## Na2Au3(100) in Immm, d_slab = 9.5 Å
PBE+D3(BJ) results
remark: doubtful: it includes the strain energy of another functional's geometry
surface energy γ: 0.85 J m⁻²

## HfZrO4 in Pban, neutral Zr vacancy, 24-atom cell, from the pure elements
GGA-PBE results
formation energy E_f: 15.93 eV

## Sc2In4AlGaN8 in Amm2
HSE results
remark: doubtful: the cells may differ in a second way, such as a distortion that only some of them made, so their differences needn't come from the stated change
theoretical bandgap energy: 1.62 eV

## zircon-type YAsO4 in I41/amd
GGA-PBE results
Hill-averaged shear modulus GH: 53.79 GPa
aggregate Young's modulus Y (VRH): 140.8 GPa
C11: 212.3 GPa
C12: 37.37 GPa
C13: 86.17 GPa
C33: 298.5 GPa

## Cu in Fm-3m
r²SCAN results
bulk modulus: 163 GPa
experiment: bulk modulus 140 GPa (293 K, soft)

## TiCrV2O8 in C2/m
DFT-LDA results
remark: doubtful
electronic DOS in a window of about ±0.4 eV centered on the Fermi energy: 0.297 states/eV per atom
spin polarization near the Fermi level: -51.77 %

## MoAl12 in Im-3
GGA-PBE results
unit-cell edge length a: 7.584 Å
experiment: a = 7.573 Å (powder diffraction)

## aluminium niobate in Cmmm, +2% (001) epitaxial strain, {001} in tetragonal indexing
DFT-LDA results
theoretical max. energy gap near EF: 1.173 eV
theoretical E_LUMO − E_HOMO: 1.173 eV